DFT results

Task: estimate the PBEsol result for PbHgSSe in P4/mmm.
Answer: K_0 61 GPa

Q: What does MACE-MPA-0 (machine-learned potential) give for Ti2N2O in Cmc2_1?
A: The K_0 is 70 GPa.

Task: estimate the PBEsol result for CsCl-type InSb in Pm-3m.
Answer: K_0 54 GPa
In experiments on InSb (F-43m), the bulk modulus is 46.9 GPa (298 K, from single-crystal elastic constants).

Task: estimate the PBEsol result for LiZnN in P2_1/c.
Answer: K_0 77 GPa

Task: estimate the MACE-MPA-0 (machine-learned potential) result for CuSc2Al3O8 in P1 (remark: doubtful).
Answer: K_0 166 GPa

Q: What does PBE+D3 give for InTe in C2/m (in the unit cell of InSe) (remark: doubtful: it relaxed to a cell whose proportions differ from the given one's by over 8%)?
A: The K_0 is 48 GPa.
Measurements on InTe (I4/mcm) find a bulk modulus of 28.7 GPa (high-pressure diffraction).

Q: What does PET-OMAD-S (machine-learned potential) give for Pb6SeTe5 in C2/m?
A: The K_0 is 44 GPa.

Q: What does PBEsol give for ordered Hf0.5Ti0.5Se2 in P2_1/m?
A: The K_0 is 71 GPa.

Task: estimate the vdW-DF-cx result for rock salt SnSe.
Answer: K_0 54 GPa
When SnSe (GeS-type orthorhombic (Phase I), Pnma) is measured, the bulk modulus is 39.8 GPa (powder, 300 K, EOS fit to synchrotron XRD P-V data).

Q: What does GFN1-xTB (tight binding) give for Nb?
A: The K_0 is 100 GPa.
In the lab, it shows a bulk modulus of 170.3 GPa (bcc).

Q: What does PET-OMAD-S (machine-learned potential) give for AgNaS in Cmcm?
A: The K_0 is 26 GPa.

Q: What does PBE give for YPbPO in P4/mmm?
A: The K_0 is 75 GPa.

Q: What does PBE give for body-centered cubic Ta?
A: The K_0 is 196 GPa.
In experiments on it, the bulk modulus is 194 GPa (isothermal, pressure derivative fixed from ultrasonics, diamond anvil cell XRD).

Q: What does MACE-MPA-0 (machine-learned potential) give for β′-AuZn?
A: The K_0 is 119 GPa.
Measurements on AuZn (Pm-3m) find a bulk modulus of 131.5 GPa (single crystal, from measured elastic constants).

Task: estimate the PBEsol+U result for cubic PbHfO3 in Pm-3m.
Answer: K_0 182 GPa
When PbHfO3 (orthorhombic perovskite, Pbam) is measured, the bulk modulus is 142 GPa.

Q: What does MACE-MPA-0 (machine-learned potential) give for Cd3STe2 in I-4m2?
A: The K_0 is 39 GPa.

Q: What does SevenNet-l3i5 (machine-learned potential) give for wurtzite Si0.5Ge0.5 in P6_3mc?
A: The K_0 is 72 GPa.

Q: What does SevenNet-l3i5 (machine-learned potential) give for Zn3PAs in P-6m2?
A: The K_0 is 68 GPa.

Q: What does MACE-MPA-0 (machine-learned potential) give for CsPd2O3 in R-3m?
A: The K_0 is 52 GPa.

Q: What does PET-OMat-S (machine-learned potential) give for ZrNbBSi in R3m?
A: The K_0 is 154 GPa.

Task: estimate the r2SCAN+D3(BJ) result for bcc Sb.
Answer: K_0 69 GPa
In experiments on Sb (R-3m), the bulk modulus is 38.3 GPa (measurement temperature between 1 and 300 K).

Task: estimate the LDA result for TlTcO4 in I41/a.
Answer: K_0 40 GPa

Q: What does LDA give for BiSbS3 in R3m?
A: The K_0 is 51 GPa.

Q: What does GFN1-xTB (tight binding) give for open-framework Si (Si24) in Cmcm?
A: The K_0 is 72 GPa.
When it is measured, the bulk modulus is 91 GPa (powder, synchrotron X-ray diffraction in a diamond anvil cell).

Task: estimate the r2SCAN result for In2GaAl3Sb6 in P3m1.
Answer: K_0 51 GPa

Task: estimate the PBE result for HgCd2STe2 in P3m1.
Answer: K_0 39 GPa

Q: What does r2SCAN give for ScAs in Fm-3m (in the unit cell of YAs)?
A: The K_0 is 40 GPa.

Task: estimate the PET-OMAD-S (machine-learned potential) result for PbSnSSe in R3m.
Answer: K_0 53 GPa

Q: What does PBE+D3(BJ) give for epsilon-InSe in P-6m2?
A: The K_0 is 27 GPa.
In the lab, InSe (3-layer polytype, R3m) shows a bulk modulus of 35 GPa (ultrasonic measurement).

Q: What does PBE give for ordered AlAs0.25P0.75 in P-43m?
A: The K_0 is 79 GPa.

Q: What does PBE+D3(BJ) give for Ga4Te2SeS in P3m1?
A: The K_0 is 30 GPa.

Q: What does PET-OMAD-S (machine-learned potential) give for NaLiSc2Se4 in P4/mmm?
A: The K_0 is 61 GPa.